When CeCuSi (P63/mmc) is calculated with DFT-r2SCAN (remark: the magnetic order is undecided), the net spin moment is 0.35 μB per atom. Measurements on it find a saturation moment per atom of 0.4 μB (powder, 4.2 K, magnetization to 35 T extrapolated to zero field).
When the (010) surface of TiTa2O6 (C2/m) is calculated with DFT-r2SCAN, the work function φ is 3.68 eV.
We ran r2SCAN+rVV10 on NdMgAsO (P4/nmm) and found that its shear modulus G is 41 GPa and its Young's modulus E is 103 GPa.
When the (111) surface of Sc2Ni2Pb (Cmmm) (no spin) is calculated with DFT-r2SCAN, the specific surface energy is 1.20 J m-2.
When Ti2Mn4Al3 (I4/mmm) is calculated with DFT-r2SCAN, the cell volume per atom is 14.7 Å3/atom.
When Nb3Fe20B6 (Fm-3m) is calculated with DFT-r2SCAN, the cell volume per atom is 10.8 Å3/atom.
When the (211) surface of ordered InSb0.5P0.5 (I-42d) is calculated with r2SCAN+rVV10, the specific surface energy is 0.74 J m-2.
When ReFe15 (Pm-3m) is calculated with DFT-r2SCAN, the cell volume per atom is 11.7 Å3/atom.
When ZrSe2S (P21/m) is calculated with DFT-HSE06, the calculated bandgap energy is 1.28 eV.
We ran DFT-r2SCAN on Ca3(BO3)P (P63/mmc) and found that its ρ is 2.66 g/cm^3, its ΔE vs. competing phases is -13 meV per atom and its cohesive energy of the solid is 5.65 eV atom⁻¹.
When BaCrF5 (P212121) is calculated with r2SCAN+U, the calculated bandgap energy is 4.06 eV.
When Zn4Si2O7(OH)2 (Imm2) is calculated with DFT-r2SCAN, the E_f is -2.02 eV atom⁻¹.
When Gd2CdSe4 (Fd-3m) is calculated with r2SCAN+rVV10, the max. atomic moment is 6.98 Bohr magnetons, the saturation magnetic polarisation J_s is 0.00 T and the magnetic energy difference ΔE = E_other − E_FM (lowest-energy other order) is -2 meV per magnetic atom.
When the (101) surface of RbZnSn3 (Cmcm) is calculated with DFT-r2SCAN, the specific surface energy is 0.39 J m-2.
When Sr3BiN (Pm-3m) is calculated with DFT-r2SCAN, the cell volume per atom is 28.5 Å3/atom.
When ScZr2N2 (Immm) is calculated with DFT-r2SCAN, the net spin moment is 0.00 μB per atom.
When CuAsTe (Pbcn) is calculated with DFT-r2SCAN, the ρ is 5.95 g/cm^3, the ΔE vs. competing phases is 6 meV per atom, the cohesive energy of the solid is 3.07 eV atom⁻¹ and the electronic DOS g(E_F) is 0.12 per eV per atom.
We ran r2SCAN+rVV10 on CoSbS (P213) and found that its ρ is 7.21 g/cm^3, its ΔE vs. competing phases is 17 meV per atom and its cohesive energy of the solid is 4.01 eV atom⁻¹. As measured, it has a density of 7.08 g/cm³ (ullmannite type, 298 K, high-pressure modification, X-ray density).
We ran DFT-r2SCAN on Zr5ZnPb3 (P63/mcm) and found that its ρ is 9.57 g/cm^3, its ΔE vs. competing phases is -62 meV per atom, its cohesive energy of the solid is 4.70 eV atom⁻¹ and its electronic DOS g(E_F) is 0.62 per eV per atom.
When zinc-blende GaSb (F-43m) is calculated with DFT-r2SCAN, the net spin moment is 0.00 μB per atom.
When the (310) surface of Sb2(SeO3)2(SeO4) (C2/c) is calculated with DFT-r2SCAN, the specific surface energy is 0.19 J m-2.
When the (10-16) surface of TlY4S3 (P63/mmc) is calculated with DFT-r2SCAN, the work function φ is 3.13 eV.
When the (210) surface of zinc-blende Ge0.5Si0.5 is calculated with DFT-r2SCAN, the specific surface energy is 1.38 J m-2.
When the (0001) surface of CaSnSe2 (R-3m) is calculated with r2SCAN+rVV10 (remark: may be polar), the specific surface energy is 1.69 J m-2.